Simulation summary

tetragonal Hf2Ir2Co2InGa (P-4m2), P-4m2 ordered phase, 33% dissimilar pairs; PET-OMat-S (machine-learned potential); volume 16.0 Å³ per atom
Si3C2Ge (Cm), +1.5% biaxial strain in the (001) plane; DFT (LDA); volume 13.1 Å³ per atom
ZrPdAgTl (F-43m); OFR2; formation energy -0.26 eV per atom
triclinic CuBiW2O8 (P1), pressure: 10 GPa; GW (G₀W₀@r2SCAN); calculated smallest direct gap 0.844 eV [experiment: CuBiW2O8 (P1) at ambient pressure: smallest direct gap = 1.95 eV (powder, optical absorption)]
wurtzite MgTe, [11-20] axis strained by -4.5%, remaining dimensions unchanged; r2SCAN+D3(BJ); calculated smallest direct gap 3.216 eV [experiment: unstrained MgTe (β, wurtzite, P63mc): band gap = 3.49 eV (direct)]
monoclinic In2Sb2S3Te3 (P2/m); BEEF-vdW; formation energy -0.27 eV per atom
triclinic C7H7BrO4 (P-1); SevenNet-0+D3(BJ) (machine-learned potential); lowest optical phonon at the zone centre (negative if imaginary) 24.50 cm⁻¹
monoclinic VMo3S7Se (Cm), [001] axis strained by -3%, remaining dimensions unchanged; DFT (r2SCAN); density of states within about 0.4 eV of the Fermi level 0.301 states/eV per atom
orthorhombic ZrTi5N8 (Cmmm); MACE-MPA-0 (machine-learned potential); formation energy -1.31 eV per atom
rhombohedral ZnInPTe (R3m); DFT-PBEsol (remark: without LO-TO splitting); highest zone-center phonon frequency 321 cm⁻¹
orthorhombic Ni3Fe3Cu2 (Cmmm); PBEsol+DMFT; largest lasting moment of a d shell in the paramagnet 2.464 μB; largest instantaneous moment of a d shell 2.697 μB
CoPt3 (Pm-3m), +0.75% uniaxial strain along [110]; BEEF-vdW (remark: doubtful); net magnetic moment 0.78 μB per atom [experiment: unstrained Co0.25Pt0.75 (Pm-3m): saturation moment per atom = 0.7 μB]
rhombohedral HfPd4Ga3 (R-3m); DFT (r2SCAN); formation energy -0.64 eV per atom
cubic LaAlO3; GW (G₀W₀@PBE); calculated smallest direct gap 4.958 eV [experiment: LaAlO3 (perovskite, R-3c): band gap = 5.6 eV]
cubic LiCu3 (Pm-3m); OFR2; density of states within about 0.2 eV of the Fermi level 0.319 states/eV per atom; mean Fermi velocity 7.571 10⁵ m/s
orthorhombic KTlCdHfS4 (I222); DFT-PBEsol; calculated smallest direct gap 2.626 eV
trigonal ScTa6Nb2 (P-3m1); TM; density of states within about 0.2 eV of the Fermi level 1.201 states/eV per atom
orthorhombic Hf2SiGe (Pmc21); PET-OMat-S (machine-learned potential) (remark: without LO-TO splitting); highest zone-center phonon frequency 337 cm⁻¹
tetragonal Ag2ZnSiTe4 (I-4); PET-OMat-S (machine-learned potential); formation energy -0.20 eV per atom
Cd2Mg5S4Se3 (R3m); DFT (r2SCAN); mean electron effective mass 0.22 electron masses
orthorhombic C2H6Br5SeTa (Cmc21); r2SCAN+D3(BJ) (remark: doubtful); mean electron effective mass 3.79 electron masses
monoclinic Cd2HfZrN4 (P2/m), same cell size and shape as Mg2HfZrN4; DFT-PBEsol; elastic Debye temperature 494.9 K
trigonal YFe2O6 (P-31m); hybrid DFT (HSE06); largest spin moment on one atom 2.118 μB
monoclinic KC2N2I (C2/m); PET-OMat-S+D3(BJ) (machine-learned potential); volume 24.4 Å³ per atom
rhombohedral WTi2Si2C5 (R3m); PET-OMAD-S (machine-learned potential); elastic constant C44 34.91 GPa; Poisson's ratio (Hill average) 0.348; longitudinal speed of sound in a polycrystal 7.115 km/s; transverse speed of sound in a polycrystal 3.437 km/s; elastic Debye temperature 504.2 K
monoclinic LaTlInYSe4 (P2/m); DFT (r2SCAN); density 5.885 g/cm³; mean distance to the nearest neighbour 3.014 Å; lattice constant a 7.411 Å; lattice constant b 4.271 Å; lattice constant c 8.073 Å; β of the conventional cell 107.7 °
orthorhombic Ag2Cu7 (Immm); EAM (force field); lowest optical phonon at the zone centre (negative if imaginary) 49.11 cm⁻¹
orthorhombic Ca2Zn4AlGa3 (C222); PET-OMat-S (machine-learned potential); bulk modulus 54 GPa
orthorhombic Mo2NiCuAl6 (Amm2); hybrid DFT (HSE06); density of states within about 0.2 eV of the Fermi level 0.299 states/eV per atom
orthorhombic Ti3Ta2NbGe4 (Amm2), biaxially strained by -1% in the (001) plane; SOGGA; calculated band gap 0.00 eV
CoRhNi4Al8 (P2/m); TM (remark: doubtful: it includes the strain energy of another functional's geometry); formation energy -0.63 eV per atom
CoMn2NbO6 (P1); DFT (r2SCAN); bulk modulus 158 GPa